Calculated properties

## β-NaFeO2-type LiGaSe₂
vdW-DF2 results
lattice parameter a: 7.122 Å
lattice parameter b: 8.423 Å
cell length c: 6.810 Å
experiment: a = 6.832, b = 8.237, c = 6.535 Å (diffraction, on the paper's own axes)

## gurimite (Ba₃V₂O₈)
r2SCAN results
lattice parameter a: 5.791 Å
cell length c: 21.347 Å
experiment: a = 5.773, c = 21.339 Å (diffraction)

## rock salt BaSe [Fm3̄m]
revTPSS results
lattice parameter a: 6.632 Å
experiment: a = 6.6 Å

## spinel ZnFe₂O₄
LAK results
lattice parameter a: 8.512 Å
experiment: a = 8.44 Å (normal spinel, 298 K)

## orthorhombic NdFeO₃
PBE+D3 results
lattice parameter a: 5.658 Å
lattice parameter b: 7.751 Å
cell length c: 5.431 Å
experiment: a = 5.584, b = 7.764, c = 5.453 Å (powder XRD, on the paper's own axes)

## Tb4GaSbS9 [Aea2]
PBEsol results
lattice parameter a: 13.385 Å
lattice parameter b: 13.648 Å
cell length c: 13.955 Å
experiment: a = 13.53, b = 13.85, c = 14.05 Å (293 K, diffraction, on the paper's own axes)

## monoclinic Br1 Fe1 O5 Te2 [P2₁/c]
revPBE+D3 results
remark: D3 may have made this false
lattice parameter a: 13.315 Å
lattice parameter b: 6.634 Å
cell length c: 14.314 Å
lattice angle β: 107.92 degrees

## AgAsSe2 [R-3m]
r2SCAN-L results
lattice parameter a: 3.908 Å
cell length c: 19.759 Å
experiment: a = 3.915, c = 20.376 Å (diffraction)

## hexagonal As2 Eu1 In2 [P6₃/mmc]
B3LYP results
lattice parameter a: 4.320 Å
cell length c: 18.308 Å
experiment: a = 4.207, c = 17.849 Å (hexagonal, single crystal, 150 K, single-crystal X-ray diffraction)

## tetragonal TlSe
BEEF-vdW results
lattice parameter a: 8.336 Å
cell length c: 7.242 Å
experiment: a = 8.04, c = 7.01 Å (TlSe type)

## benitoite (BaTiSi₃O₉)
BEEF-vdW results
lattice parameter a: 6.731 Å
cell length c: 9.876 Å
experiment: a = 6.61, c = 9.73 Å

## filled skutterudite CeFe4P12 [Im-3]
PBE results
lattice parameter a: 7.790 Å
experiment: a = 7.786 Å (filled skutterudite, cubic, single crystal, 150 K, synchrotron X-ray azimuthal scan of 002 reflection at 7161.2 eV)

## C15 HfZn₂ [Fd3̄m]
vdW-DF2 results
lattice parameter a: 7.517 Å
experiment: a = 7.32 Å (diffraction)

## triclinic Ag6 Mo10 O33 [P1̄]
BLYP results
remark: it relaxed far from the starting structure
lattice parameter a: 7.726 Å
lattice parameter b: 8.853 Å
cell length c: 12.381 Å
angle between the b and c axes: 87.94 degrees
lattice angle β: 76.12 degrees
interaxial angle gamma: 76.89 degrees

## half-Heusler MnNiSb [F-43m]
AM05 results
lattice parameter a: 5.815 Å
experiment: a = 5.929 Å (C1_b)

## PtPb [P63/mmc]
HSEsol results
lattice parameter a: 4.252 Å
cell length c: 5.456 Å
experiment: a = 4.25, c = 5.46 Å (NiAs type (B8))

## cubic B1 Li2 Pt3 [P4₃32]
BLYP results
lattice parameter a: 6.942 Å
experiment: a = 6.755 Å (filled β-Mn type)

## M'-YTaO4 [P2/c]
r2SCAN+D3 results
lattice parameter a: 5.105 Å
lattice parameter b: 5.430 Å
cell length c: 5.294 Å
lattice angle β: 96.45 degrees
experiment: a = 5.108 Å (powder XRD, on the paper's own axes)

## orthorhombic YTiO₃
r2SCAN+U results
lattice parameter a: 5.725 Å
lattice parameter b: 7.613 Å
cell length c: 5.332 Å
experiment: a = 5.672 Å (295 K, X-ray diffraction, on the paper's own axes)

## monoclinic TlGaSe₂ [C2/c]
HSE06 results
lattice parameter a: 10.950 Å
lattice parameter b: 10.879 Å
cell length c: 16.016 Å
lattice angle β: 99.52 degrees
experiment: a = 10.772, b = 10.771, c = 15.636 Å (monoclinic layered, literature crystal structure, on the paper's own axes)

## orthorhombic Cu1 Mg2 [Fddd]
PBEsol results
lattice parameter a: 5.216 Å
lattice parameter b: 8.922 Å
cell length c: 18.153 Å
experiment: a = 5.29, c = 18.33 Å (on the paper's own axes)

## spinel ZnCr₂Se₄
r2SCAN+D3 results
remark: D3 may have made this false
lattice parameter a: 10.468 Å
experiment: a = 10.44 Å (spinel)

## tetragonal B4 Li2 O7 [I4₁cd]
vdW-DF-cx results
lattice parameter a: 9.478 Å
cell length c: 10.300 Å
experiment: a = 9.475, c = 10.283 Å (single crystal)

## KAg2PS4 [I-42m]
r2SCAN-L results
lattice parameter a: 6.668 Å
cell length c: 8.171 Å
experiment: a = 6.598, c = 8.155 Å (single crystal, 293 K, single-crystal X-ray diffraction)

## Pb7O4(BO3)Br3 [C2/c]
RPBE results
remark: it relaxed far from the starting structure
lattice parameter a: 17.698 Å
lattice parameter b: 9.260 Å
cell length c: 23.003 Å
lattice angle β: 99.45 degrees

## chalcopyrite CuGaSe₂ [I4̄2d]
optB86b-vdW results
lattice parameter a: 5.635 Å
cell length c: 11.179 Å
experiment: a = 5.618, c = 11.01 Å (chalcopyrite, 298 K)

## orthorhombic B2 Bi2 O7 Zn1 [Pba2]
vdW-DF3-opt2 results
lattice parameter a: 10.845 Å
lattice parameter b: 10.979 Å
cell length c: 4.918 Å
experiment: a = 10.823, b = 11.016, c = 4.884 Å (293 K, diffraction, on the paper's own axes)

## ZrCl4 [P2/c]
rVV10 results
lattice parameter a: 6.289 Å
lattice parameter b: 7.331 Å
cell length c: 6.248 Å
lattice angle β: 109.37 degrees
experiment: a = 6.361, b = 7.407, c = 6.256 Å (X-ray diffraction, on the paper's own axes)

## D023 ZrAl3 [I4/mmm]
r2SCAN-L results
lattice parameter a: 3.990 Å
cell length c: 17.190 Å
experiment: a = 4.007, c = 17.286 Å (D0_23)

## beta-MgMoO₄
PBE+D3 results
remark: D3 may have made this false
lattice parameter a: 10.317 Å
lattice parameter b: 9.316 Å
cell length c: 7.054 Å
lattice angle β: 106.90 degrees

## C11b Hf₂Cu
rVV10 results
lattice parameter a: 3.192 Å
cell length c: 11.196 Å
experiment: a = 3.17, c = 11.133 Å (X-ray powder diffraction)

## hexagonal B1 Bi3 O9 Te1 [P6₃]
B3LYP results
lattice parameter a: 8.956 Å
cell length c: 5.947 Å
experiment: a = 8.751, c = 5.898 Å (293 K, diffraction)